First-principles data

crystal, space group, case, experiment, functional, remark, result
Sc2Al, P63/mmc, on the lattice of Sc2In, -, PBE, -, "mean NN distance 2.993 angstrom; ⟨d_NN⟩ (Al site, 11-fold coordination) 3.175 angstrom"
ordered Ga₀.₅Al₀.₅N, "R3m, #160", -0.75% uniaxial strain along [11-20], -, PBEsol, -, static ε_r 9.3
La₄Y₂O₉, "R3, #146", +1% biaxial strain in the (0001) plane, -, B3LYP+D3(BJ)-ATM, -, calculated VBM–CBM gap 5.83 eV
indium nitride (InN), "F4̄3m, #216", -, InN (P63mc): Debye temperature 660 K (298 K), PET-OMAD-S+D3(BJ) (machine-learned potential), -, v_t (polycrystal) 2.695 km/s; θ_D from elastic constants 363.1 K
In₃Al₂NP₄, "R3m, #160", -, -, PBEsol, -, formation energy from the elements -0.28 eV/atom
ordered Ta₀.₅Nb₀.₅Sb, "P1, #1", P1 order with 56% unlike pairs, -, PET-OMAD-S (machine-learned potential), -, configurational energy (Imm2 ordering taken as zero) 0.797 meV/atom
L12 TiCo3, Pm-3m, -1% biaxial strain in the (110) plane, -, PBEsol, -, density ρ 8.587 g/cm3; mean NN distance 2.480 angstrom; shortest center-to-vertex distance in the Ti coordination polyhedron 2.480 angstrom; maximum first-shell Ti–neighbour separation r_max 2.498 angstrom; strain perpendicular to the (110) plane -0.292 %
Tl₂SeBr₆, "Fm3̄m, #225", -, -, SevenNet-0 (machine-learned potential), -, lowest zone-centre optic mode frequency (negative when imaginary) -27.57 cm⁻¹
titanium dioxide (TiO₂), "P4₂/mnm, #136", on the lattice of SnO2, "unstrained TiO2 (anatase, I41/amd): electron mass 1 m_e (smallest effective mass, slightly oxygen-deficient)", PBEsol, doubtful, conduction-band effective mass 1.04 mₑ
SnSSe, -, sheet, -, r²SCAN, -, formation energy from the elements -0.44 eV/atom
zinc gallium selenide (ZnGa₂Se₄), "Ama2, #40", +1% biaxial strain in the (001) plane, "unstrained ZnGa2Se4 (defect chalcopyrite, I-4): density 5.21 g/cm³ (structure type marked uncertain)", PBEsol, -, unit cell dimension a 7.859 angstrom; cell length b 7.847 angstrom; lattice parameter c 10.80 angstrom; density ρ 5.194 g/cm3; mean NN distance 2.409 angstrom; shortest center-to-vertex distance in the Se coordination polyhedron 2.368 angstrom
Ta2NS, Amm2, +2.4% uniaxial strain along [010], -, PET-OMAD-S (machine-learned potential), -, average volume per atom 13.9 Å³/atom
NaTiNBr, "R3m, #160", -1.5% biaxial strain in the (0001) plane, -, AM05, -, density of states N(E) averaged over approximately E_F ± 0.2 eV 0.434 states/eV per atom; mean magnitude of the group velocity on the Fermi surface 1.685 10⁵ m/s; spin polarisation near the Fermi level 9.78 %; highest spin moment of any atom 0.724 μ_B; strain energy 4.671 meV/atom; average of the two in-plane principal stresses (tension taken as positive) -3.065 GPa
MoReS₂Te₂, "P6̄m2, #187", -, -, r2SCAN+D3(BJ), -, formation energy from the elements -0.31 eV/atom
Al2B2N3Sb, Amm2, at 16 GPa, -, r²SCAN, -, density of states N(E) averaged over approximately E_F ± 0.2 eV 0.141 states/eV per atom
Ir₄Pd₄GeSi₇, "Pm, #6", -, -, r²SCAN, -, shortest center-to-vertex distance in the Pd coordination polyhedron 2.410 angstrom; maximum first-shell Pd–neighbour separation r_max 3.037 angstrom
Hf2RuNiSi2, R-3m, -, -, LDA, doubtful, density of states N(E) averaged over approximately E_F ± 0.2 eV 0.288 states/eV per atom
2H-tungsten diselenide, -, -, WSe2 (P63/mmc): Young's modulus 258.6 GPa (monolayer), LDA, -, Hill shear modulus 47.99 GPa; Young's modulus (Voigt–Reuss–Hill average) 115.2 GPa; elastic tensor component C11 216.5 GPa; elastic tensor component C12 43.84 GPa; elastic tensor component C13 17.47 GPa
ordered Cs₀.₅Na₀.₅F, "R3̄m, #166", +1% biaxial strain in the (0001) plane, -, PET-OMAD-S+D3(BJ) (machine-learned potential), -, average volume per atom 18.1 Å³/atom
BaSrHf₂O₆, "Cmmm, #65", +0.75% uniaxial strain along [100], -, PBEsol, -, strain energy 0.603 meV/atom; longitudinal stress in uniaxial tension (+) or compression (−) 2.034 GPa
VNiSi, "F4̄3m, #216", -, -, r²SCAN, -, total magnetic moment per atom 0.33 μ_B/atom
LaTa₃O₉, "C2/m, #12", +1.6% uniaxial strain along [001], unstrained LaTa3O9 (Pnma): volume 12.11 Å³/atom (diffraction), SevenNet-0 (machine-learned potential), -, average volume per atom 14.5 Å³/atom
Ba₄PbO₅, "I4/mmm, #139", -, -, PBEsol, doubtful: it includes the strain energy of another functional's geometry, formation energy from the elements -2.26 eV/atom
Rb₂InCuCl₆, "Fm3̄m, #225", +2.4% biaxial strain in the (001) plane, -, PET-OMAD-S (machine-learned potential), -, strain energy 2.460 meV/atom; average of the two in-plane principal stresses (tension taken as positive) 0.567 GPa
antimony (Sb), "Pm3̄m, #221", -, volume 31.55 Å³/atom (diffraction), MACE-MPA-0 (machine-learned potential), -, average volume per atom 30.0 Å³/atom
ordered Sc₀.₅Al₀.₅N, "P6̄m2, #187", -, -, GW (G0W0 from PBE), -, calculated min. direct gap 2.843 eV
cadmium selenide (CdSe), "P6₃mc, #186", on the lattice of CdS, "unstrained CdSe (P63mc): refractive index 2.56 (low-intensity index); unstrained CdSe (wurtzite, P63mc): electronic permittivity 5.98 (averaged)", PBEsol, doubtful, ε_∞ (isotropic average) 7.513; directionally averaged long-wavelength refractive index 2.741
strontium hafnate (SrHfO₃), "P4/mbm, #127", -, "SrHfO3 (cubic perovskite, Pm-3m): band gap 6.1 eV", PBE0@PBE, -, calculated VBM–CBM gap 6.23 eV
A15 Mo₃Ga, "Pm3̄n, #223", +1.5% uniaxial strain along [001], -, r²SCAN, -, density ρ 9.757 g/cm3; mean NN distance 2.545 angstrom; shortest center-to-vertex distance in the Mo coordination polyhedron 2.458 angstrom; maximum first-shell Mo–neighbour separation r_max 3.055 angstrom; mean lateral strain ε_lat -0.343 %
α-zirconium monosilicide, -, -, volume 17.41 Å³/atom (diffraction), PET-OMat-S (machine-learned potential), -, average volume per atom 17.7 Å³/atom
ordered Hf₀.₅Zr₀.₅Se₂, -, "sheet, +3% biaxial strain in its plane", -, PBEsol, -, mean NN distance 2.679 angstrom; height difference Δz between the highest and lowest atoms 3.050 angstrom; shortest center-to-vertex distance in the Se coordination polyhedron 2.673 angstrom; maximum first-shell Se–neighbour separation r_max 2.701 angstrom
rutile germanium dioxide, -, at 6 GPa, -, PBEsol, -, relative volume change -2.455 %